DFT results

Crystal	Symmetry	Case	Theory	Result	lab value
MoSeS	P-6m2	-	r²SCAN+D4	mass per unit volume 5.90 g/cc; E_hull (compound itself excluded from the hull) 13 meV atom⁻¹	-
Li2Zr(CN2)3	R-3c, rhombohedral	-	r²SCAN+rVV10	mass per unit volume 2.75 g/cc; E_hull (compound itself excluded from the hull) -4 meV atom⁻¹; cohesive energy (E_coh) 5.82 eV per atom	-
HgPtO2	C2/m, monoclinic	-	r²SCAN+D4	calculated band gap Eg 0.98 eV	-
Ti6CuAl	Pm-3, cubic	-	r2SCAN meta-GGA	atomic volume 16.0 Å3/atom	-
TiFeOsSi	P3m1, trigonal	temperature: 300	DFT (PBEsol)	κL in the highest-conductivity direction (BTE, PBEsol, 300 K) 15.27 W/(m K); lowest directional lattice thermal conductivity at 300 K (PBEsol) 9.10 W/(m K); PBEsol ratio of κph along the most conductive direction to κph along the least conductive at 300 K 1.7; average κL at 300 K without isotope scattering (PBEsol, phonon BTE) 13.66 W/(m K); mean frequency-normalised phonon broadening at 300 K from Boltzmann transport with the PBEsol functional 0.4 %; MFP above which phonons contribute half of κL at 300 K from the Boltzmann transport equation with PBEsol 36.5 nm	-
Ca2SiO4	Pna21, orthorhombic	without spin polarization	r2SCAN meta-GGA	mass per unit volume 3.17 g/cc; cohesive energy (E_coh) 6.19 eV per atom	Ca2SiO4 (α'L, Pna21): density 3.14 g/cm³
NaOs2O2Br6	Immm, orthorhombic	-	optB86b-vdW	net spin moment 0.00 μB/atom	-
Sr2Pt	R-3m	-	DFT (PBEsol)	atomic volume 36.7 Å3/atom	-
1T-HfTe2	-	-	phonons alone in PBEsol, at 300 K	electron mean free path at 300 K 6.9 nm	-
KOCN	Ima2	-	r2SCAN meta-GGA	mass per unit volume 2.11 g/cc; E_hull (compound itself excluded from the hull) 0 meV atom⁻¹; cohesive energy (E_coh) 5.11 eV per atom	-
PbHfO3	Ima2, orthorhombic	-	r2SCAN meta-GGA	hole effective mass in the heaviest direction 1.39 m_e; energy separation to the next band at the valence band maximum 0.43 eV; smallest splitting between the lowest and next conduction bands near the conduction band minimum 1.08 eV; smallest energy separation to the next band among states near the valence band maximum 0.09 eV; magnitude of the exchange splitting of the conduction band edge 0.00 eV; energy separation between the VBM and the opposite-spin valence band edge 0.00 eV	-
Ba2PtBi	Fm-3m, cubic	-	r2SCAN meta-GGA	mass per unit volume 8.24 g/cc; E_hull (compound itself excluded from the hull) 320 meV atom⁻¹; cohesive energy (E_coh) 3.75 eV per atom; DOS(EF) 0.83 per eV per atom	-
Tl2NiMnO6	R3	-	r²SCAN+U, averaged at 300 K	avg. mh* 3.66 m_e	-
CaHgPb2	P4/mmm, tetragonal	-	r2SCAN meta-GGA	atomic volume 27.7 Å3/atom	-
Li8AlN	P3m1, trigonal	-	r2SCAN meta-GGA	mass per unit volume 0.86 g/cc; E_hull (compound itself excluded from the hull) 13 meV atom⁻¹; cohesive energy (E_coh) 2.41 eV per atom; DOS(EF) 0.38 per eV per atom	-
KLaPdO3	C2/m	-	r2SCAN meta-GGA	ε∞ 5.18	-
NaMo6S8	P-1, triclinic	-	r2SCAN meta-GGA	transport spin polarisation Pt (negative for minority spin) 0.0 %; ωp,min over all directions 0.88 eV; largest principal plasma frequency 1.68 eV; ρ × λ 55.7 10⁻¹⁶ Ω m²; resistivity times electron mean free path along the axis where the product is smallest 35.4 10⁻¹⁶ Ω m²; resistivity times electron mean free path along the axis where the product is largest 98.4 10⁻¹⁶ Ω m²	-
Gd2SnSe2I4	P-3m1, trigonal	-	r²SCAN+rVV10	mass per unit volume 5.52 g/cc; E_hull (compound itself excluded from the hull) 38 meV atom⁻¹; cohesive energy (E_coh) 4.00 eV per atom	-
SnBrF3	P4/nmm, tetragonal	-	rev-vdW-DF2	net spin moment 0.00 μB/atom	-
CdPb3	Pm-3m	-	r2SCAN meta-GGA	net spin moment 0.00 μB/atom	-
RbRu2P2	I4/mmm	-	r2SCAN meta-GGA	ρ(300 K) 22.7 uOhm cm	-
tetragonal Mg2TiO4	-	-	r²SCAN+rVV10	mass per unit volume 3.58 g/cc; E_hull (compound itself excluded from the hull) 12 meV atom⁻¹; cohesive energy (E_coh) 6.05 eV per atom	density 3.52 g/cm³ (tetragonal)
Pd2SbPo	P-6m2, hexagonal	-	r²SCAN, for the best-conducting or the mean polarisation	lowest plasmon energy for the electric field along the most conductive direction or averaged over directions 14.15 eV	-
K2NbVO6	Amm2, orthorhombic	-	HSE06 hybrid DFT	calculated direct gap Eg^dir 4.12 eV	-
TaO2	I41/amd, tetragonal	-	r2SCAN meta-GGA	mass per unit volume 10.04 g/cc; E_hull (compound itself excluded from the hull) 113 meV atom⁻¹; cohesive energy (E_coh) 7.32 eV per atom; DOS(EF) 0.21 per eV per atom	TaO2 (phase not stated): density 10 g/cm³ (tetragonal)
DyRhBi	F-43m, cubic	-	PBEsol, Reuss's bound at 300 K	Reuss lower bound on the bulk modulus at T = 300 K from GGA-PBEsol 95.9 GPa	-
K2Be2TeS4	Cmcm, orthorhombic	-	HSE06 hybrid DFT	calculated band gap Eg 2.52 eV	-
Ag3InSe2I2	P-4m2, tetragonal	-	r²SCAN+rVV10, averaged at 300 K	avg. mh* 0.79 m_e	-
TiCrP	P-62m, hexagonal	-	r2SCAN meta-GGA	atomic volume 12.7 Å3/atom	volume 12.96 Å³/atom (diffraction)
Al2AsHTe	P3m1	-	DFT (PBEsol)	net spin moment 0.00 μB/atom	-
CaY2C6	C2/m, monoclinic	compare: mixture	DFT (PBE)	PBE band gap 0.00 eV	-
Hg2CdSe2I2	P-4m2, tetragonal	-	r²SCAN+rVV10	hole effective mass in the heaviest direction 1.09 m_e; energy separation to the next band at the valence band maximum 0.00 eV; smallest splitting between the lowest and next conduction bands near the conduction band minimum 1.76 eV; smallest energy separation to the next band among states near the valence band maximum 0.00 eV; magnitude of the exchange splitting of the conduction band edge 0.00 eV; energy separation between the VBM and the opposite-spin valence band edge 0.00 eV	-